Computed values

Task: estimate the TASK result for Sr<sub>2</sub>BeN<sub>2</sub> (space group I4/mmm).
Answer: calculated band gap 2.4 eV

Task: estimate the AM05 result for GaAsS4 (space group I-4) (at 4.5 GPa).
Answer: calculated band gap 1.1 eV

Q: What does HSE12s give for HfTi<sub>3</sub> (space group Cmcm)?
A: The calculated band gap is 0.0 eV.

Q: What does DFT-HSE06 give for BaSrF<sub>2</sub> (space group R-3m) (ε<sub>biax</sub> = -1.5% in the (0001) plane)?
A: The calculated band gap is 0.0 eV.

Q: What does DFT-HSE06 give for Th2NBiO (space group P3m1)?
A: The calculated band gap is 0.0 eV.

Q: What does optB88-vdW give for Hf<sub>3</sub>TiCN<sub>3</sub> (space group Pmm2) (lattice fixed to that of Hf<sub>3</sub>ZrCN<sub>3</sub>)?
A: The calculated band gap is 0.0 eV.

Q: What does DFT (LDA) give for BaLaTe<sub>2</sub> (space group R-3m) (ε<sub>biax</sub> = +2% in the (0001) plane)?
A: The calculated band gap is 0.0 eV.

Task: estimate the DFT-HSE06 result for SrIn2O4 (space group Pnma) (-1% biaxial strain in the (010) plane).
Answer: calculated band gap 3.5 eV
Experiment gives unstrained SrIn2O4 (orthorhombic, Pnma) a band gap of 3.67 eV (powder, diffuse reflectance).

Q: What does DFT (LDA) give for CoAg<sub>5</sub> (space group P4/mmm)?
A: The calculated band gap is 0.0 eV.

Q: What does PBE0 give for wurtzite GeC (space group P63mc)?
A: The calculated band gap is 4.0 eV.

Task: estimate the HISS result for BaEuRu2Ir2Ge4 (space group C222).
Answer: calculated band gap 0.0 eV

Q: What does DFT (LDA) give for Pb<sub>2</sub>Fe<sub>2</sub>OS<sub>2</sub>F<sub>2</sub> (space group I4/mmm) (under 4 GPa pressure)?
A: The calculated band gap is 0.0 eV.

Q: What does TPSS give for SrRu<sub>2</sub>As<sub>2</sub> (space group I4/mmm)?
A: The calculated band gap is 0.0 eV.
As measured, it has a band gap of 0 eV (a metal, no gap).

Q: What does DFT-HSE06 give for AlGeTe<sub>3</sub> (space group P-31m)?
A: The calculated band gap is 1.6 eV.

Q: What does DD-r2SCANH give for rock-salt SrS (+1.6% [111] uniaxial strain, lateral dimensions fixed)?
A: The calculated band gap is 4.2 eV.
Experiment gives unstrained SrS (Fm-3m) a band gap of 4.1 eV (298 K).

Task: estimate the MS1 result for HfNb<sub>2</sub>Mo<sub>3</sub> (space group Amm2) (lattice fixed to that of TiNb<sub>2</sub>Mo<sub>3</sub>).
Answer: calculated band gap 0.0 eV

Q: What does GW (G₀W₀@r2SCAN) give for Al<sub>5</sub>P<sub>3</sub>As<sub>2</sub> (space group Imm2) (under 4 GPa pressure)?
A: The calculated band gap is 2.0 eV.

Task: estimate the optB88-vdW result for Mo4CoP (space group I422).
Answer: calculated band gap 0.0 eV

Task: estimate the DFT-r2SCAN result for HfTiPd<sub>6</sub>Zn<sub>4</sub> (space group I4/mmm).
Answer: calculated band gap 0.0 eV

Q: What does evGW0@PBEsol give for SnSi5 (space group Imm2)?
A: The calculated band gap is 0.8 eV.

Task: estimate the mBEEF result for Ca<sub>2</sub>Zn<sub>3</sub> (space group Immm).
Answer: calculated band gap 0.0 eV

Q: What does r2SCAN+rVV10 give for Hf<sub>2</sub>ZrSe<sub>4</sub>Te<sub>2</sub> (space group P3m1) (under 3 GPa pressure)?
A: The calculated band gap is 0.0 eV.

Q: What does HSEsol give for Y<sub>3</sub>AgAl<sub>3</sub>Si<sub>2</sub> (space group P-62m)?
A: The calculated band gap is 0.0 eV.

Task: estimate the B3PW91 result for K<sub>2</sub>ZnF<sub>4</sub> (space group I4/mmm).
Answer: calculated band gap 7.0 eV